When Ir$_4$CuAl$_3$ (space group P4/mmm, no. 123) is calculated with MACE-MPA-0 (machine-learned potential), the incompressibility is 255 GPa.
We ran PET-OMAD-S (machine-learned potential) on cinnabar (mercury sulfide) (space group P3$_2$21, no. 154) and found that its isotropic shear modulus μ (Hill approximation) is 14.09 GPa, its isotropic Young's modulus in the Voigt–Reuss–Hill (VRH) scheme is 35.30 GPa, its stiffness matrix element C11 is 38.22 GPa, its stiffness matrix element C12 is 9.81 GPa, its stiffness matrix element C13 is 18.09 GPa and its stiffness matrix element C33 is 51.77 GPa. When it is measured, the C11 is 35 GPa (α, 300 K), the C12 is 7.02 GPa (α (cinnabar), single crystal, constant electric field), the C13 is 8.66 GPa (α (cinnabar), single crystal, constant electric field) and the C33 is 48.6 GPa (α, 300 K).
When Ta2O5 (space group C2/m) (at 3 GPa) is calculated with B1WC, the calculated E$_g$ (direct) is 3.414 eV. Experimentally, Ta2O5 (Amm2) at ambient pressure has a band gap of 4.0 eV (powder, diffuse reflectance).
When Mg3Zn4O7 (space group R3m) is calculated with SevenNet-l3i5 (machine-learned potential), the ΔH$_f$ is -1.94 eV atom⁻¹.
When CaPbF$_6$ (calcium hexafluoroplumbate) (space group Fm$\bar{3}$m, no. 225) (at 2 GPa) is calculated with evGW0@PBEsol, the calculated E$_g$ (direct) is 7.987 eV.
We ran MS-PBEl on In$_3$RhGa$_2$ (space group Immm, no. 71) and found that its ΔH$_f$ is -0.16 eV atom⁻¹.
When Mg4STe3 (space group Pmn21) is calculated with DFT-HSE06, the calculated bandgap is 3.31 eV.
When CaTiPt2Sn (space group I-4m2) is calculated with DFT-r2SCAN, the lowest optical-branch frequency at the BZ center (negative for an imaginary mode) is 75.67 cm⁻¹.
When CsRbTe (space group P4/nmm) (+1.5% biaxial strain in the (001) plane) is calculated with TASK, the calculated E$_g$ (direct) is 4.337 eV.
We ran r2SCAN+D3(BJ) on CdI2-type vanadium diiodide (+1.5% uniaxial deformation along [1$\bar{1}$00]) (remark: without LO-TO splitting) and found that its highest optical phonon frequency at Γ is 206 cm⁻¹.
We ran DFT-r2SCAN on TlGaSe$_2$ (thallium gallium diselenide) (space group Pmn2$_1$, no. 31) and found that its volume per atom is 26.3 A^3/atom. In experiments on TlGaSe2 (I4/mcm), the volume is 26.01 Å³/atom (diffraction).
When Cd2SnPbGe2P2As2 (space group P1) (-1.6% biaxial strain in the (100) plane) is calculated with DFT-PBEsol, the volume per atom is 23.4 A^3/atom.
When L12 Pt$_3$Ag (+1% uniaxial deformation along [110]) is calculated with optB86b-vdW, the volume per atom is 15.7 A^3/atom. As measured, unstrained Pt3Ag (Pm-3m) has a volume of 14.83 Å³/atom (diffraction).
When Ce3GaN (space group Pm-3m) is calculated with DFT-r2SCAN (remark: doubtful; without LO-TO splitting), the highest optical phonon frequency at Γ is 361 cm⁻¹.
We ran WC on θ-MnN (space group I4/mmm) (+2.4% biaxial strain in the (001) plane) and found that its N(E) within ~0.4 eV of E$_F$ is 0.425 states/eV per atom and its largest on-site spin moment is 3.148 μB. When unstrained MnN (θ, tetragonally distorted rocksalt, I4/mmm) is measured, the ordered moment is 3.3 μB (for Mn, 298 K, neutron powder diffraction).
When Hg$_3$Te$_2$Cl$_2$ (space group I2$_1$3, no. 199) is calculated with DFT-r2SCAN, the volume per atom is 30.2 A^3/atom. Measurements on it find a volume of 29.01 Å³/atom (diffraction).
When ordered Hf$_{0.5}$Zr$_{1.5}$TaN$_3$ (space group C2, no. 5) is calculated with DFT-PBEsol, the ΔH$_f$ is -1.64 eV atom⁻¹.
We ran optB88-vdW on SrCaFe4Ge4 (space group Cmmm) and found that its N(E) within ~0.2 eV of E$_F$ is 1.047 states/eV per atom, its degree of spin polarisation around E$_F$ is -32.32 % and its largest on-site spin moment is 1.727 μB.
When TiPtRhZn (space group I$\bar{4}$m2, no. 119) is calculated with MACE-MPA-0 (machine-learned potential), the lowest optical-branch frequency at the BZ center (negative for an imaginary mode) is 114.2 cm⁻¹.
We ran rVV10 on La$_2$SeF$_2$Cl$_2$ (space group R$\bar{3}$m, no. 166) (remark: without LO-TO splitting) and found that its highest optical phonon frequency at Γ is 313 cm⁻¹.
We ran rVV10 on Hf2ZrS4Se2 (space group Cm) and found that its directionally averaged hole effective mass (harmonic mean) is 0.628 mₑ, its isotropic shear modulus μ (Hill approximation) is 23.88 GPa, its isotropic Young's modulus in the Voigt–Reuss–Hill (VRH) scheme is 59.11 GPa, its maximum phonon frequency at Γ (simulation cell) is 300.0 cm⁻¹, its Hf$_3$S$_4$Se$_2$–Zr$_3$S$_4$Se$_2$ mixing energy (P31m endmembers as reference) is 0.305 meV per atom and its Poisson's ratio (Hill) is 0.237.
When SrSiAsP (space group I2$_1$2$_1$2$_1$, no. 24) is calculated with DFT-r2SCAN, the one-third of the trace of the high-frequency dielectric tensor is 8.915 and the long-wavelength index of refraction (isotropic average) is 2.986.
We ran DFT-PBEsol on SrNiRuGe2 (space group I-4m2) (+3% biaxial strain in the (001) plane) and found that its volume per atom is 18.4 A^3/atom.
We ran DFT-PBEsol on Sr$_4$Sb$_2$O (space group I4mm, no. 107) (+2.4% equibiaxial strain in (001)) and found that its total energy per atom referenced to zero strain is 9.045 meV per atom and its avg. in-plane stress (+ = tension) is 2.008 GPa.